{"compound": "orthorhombic LuNaK2P2", "space_group": "Ibam, orthorhombic", "method": "r2SCAN+rVV10", "average volume per atom [Å³/atom]": 28.4}
{"compound": "hexagonal ScYSi4CN6", "space_group": "P63mc, hexagonal", "method": "r2SCAN meta-GGA", "average volume per atom [Å³/atom]": 11.2}
{"compound": "rhombohedral CrCs2Te3O12", "space_group": "R-3m, rhombohedral", "method": "r2SCAN meta-GGA", "average volume per atom [Å³/atom]": 14.3}
{"compound": "orthorhombic ZnNi3Y3", "space_group": "Cmcm, orthorhombic", "method": "r2SCAN meta-GGA", "average volume per atom [Å³/atom]": 18.8}
{"compound": "β-LiAsSe2", "method": "r2SCAN meta-GGA", "average volume per atom [Å³/atom]": 22.8, "measured": "volume = 21.74 Å³/atom (100 K, diffraction)"}
{"compound": "hexagonal Al3CuNi2Hf3", "space_group": "P-62m, hexagonal", "method": "r2SCAN meta-GGA", "average volume per atom [Å³/atom]": 15.7}
{"compound": "Cr2HfS4", "space_group": "C2/m", "method": "r2SCAN meta-GGA", "average volume per atom [Å³/atom]": 18.4}
{"compound": "ScIr2Zn", "space_group": "P4/mmm", "method": "r2SCAN meta-GGA", "average volume per atom [Å³/atom]": 15.0}
{"compound": "NbW6Mo", "space_group": "Cmmm", "method": "r2SCAN meta-GGA", "average volume per atom [Å³/atom]": 16.1}
{"compound": "MnP4", "space_group": "C2/c", "method": "r2SCAN meta-GGA", "average volume per atom [Å³/atom]": 14.9, "measured": "MnP4 (P-1): volume = 14.60 Å³/atom (diffraction)"}
{"compound": "Cs3NaHg2Cl8", "space_group": "P-3m1", "method": "r2SCAN+rVV10", "average volume per atom [Å³/atom]": 32.6}
{"compound": "hexagonal Sn3AgCe5", "space_group": "P63/mcm, hexagonal", "method": "r2SCAN meta-GGA", "average volume per atom [Å³/atom]": 29.7}
{"compound": "cubic Ba6Ge2ON", "space_group": "Fm-3m, cubic", "method": "r2SCAN+rVV10", "average volume per atom [Å³/atom]": 31.2}
{"compound": "RbCeCr2O8", "space_group": "C2/m", "method": "r2SCAN+U", "average volume per atom [Å³/atom]": 19.0}
{"compound": "tetragonal Zn2AuCu2", "space_group": "P4/mbm, tetragonal", "method": "r2SCAN meta-GGA", "average volume per atom [Å³/atom]": 13.6}
{"compound": "monoclinic NpCa2Na2O6", "space_group": "C2/m, monoclinic", "method": "r2SCAN meta-GGA", "average volume per atom [Å³/atom]": 14.9}
{"compound": "triclinic TiICl2", "space_group": "P-1, triclinic", "method": "r2SCAN+U+rVV10", "average volume per atom [Å³/atom]": 29.4}
{"compound": "LaIr3Si7", "space_group": "R-3c", "method": "r2SCAN meta-GGA", "average volume per atom [Å³/atom]": 15.7}
{"compound": "cubic VAmSr2O6", "space_group": "Fm-3m, cubic", "method": "r2SCAN meta-GGA", "average volume per atom [Å³/atom]": 13.8}
{"compound": "triclinic CrTi3Sb2P6O24", "space_group": "P1, triclinic", "method": "r2SCAN+U", "average volume per atom [Å³/atom]": 13.0}
{"compound": "rhombohedral V2RbCsBr8", "space_group": "R-3, rhombohedral", "method": "r2SCAN+U+rVV10", "average volume per atom [Å³/atom]": 36.7}
{"compound": "monoclinic Mo2Nb3Ta2", "space_group": "C2/m, monoclinic", "method": "r2SCAN meta-GGA", "average volume per atom [Å³/atom]": 17.3}
{"compound": "Sr2ZnSn3", "space_group": "Pmm2", "method": "r2SCAN meta-GGA", "average volume per atom [Å³/atom]": 30.4}
{"compound": "tetragonal Be2Rh2Li", "space_group": "P4/mbm, tetragonal", "method": "r2SCAN meta-GGA", "average volume per atom [Å³/atom]": 10.8}
{"compound": "monoclinic Zn6Cu3Sc", "space_group": "P21/c, monoclinic", "method": "r2SCAN meta-GGA", "average volume per atom [Å³/atom]": 14.4}
{"compound": "trigonal CrBaNaCl6", "space_group": "P312, trigonal", "method": "r2SCAN+U+rVV10", "average volume per atom [Å³/atom]": 27.5}
{"compound": "Cs3Cd4F12", "space_group": "Im-3m", "method": "r2SCAN meta-GGA", "average volume per atom [Å³/atom]": 18.2}
{"compound": "EuZn13", "space_group": "Fm-3c", "method": "r2SCAN meta-GGA", "average volume per atom [Å³/atom]": 15.6, "measured": "volume = 16.25 Å³/atom (diffraction)"}
{"compound": "tetragonal Al3In4MgSr2", "space_group": "P-4m2, tetragonal", "method": "r2SCAN meta-GGA", "average volume per atom [Å³/atom]": 25.7}
{"compound": "tetragonal Ga4Cu3MgY2", "space_group": "P-4m2, tetragonal", "method": "r2SCAN meta-GGA", "average volume per atom [Å³/atom]": 17.7}
{"compound": "monoclinic Mg2Sr5", "space_group": "C2/c, monoclinic", "method": "r2SCAN meta-GGA", "average volume per atom [Å³/atom]": 47.1}
{"compound": "monoclinic BeCsH3", "space_group": "C2/m, monoclinic", "method": "r2SCAN meta-GGA", "average volume per atom [Å³/atom]": 17.0}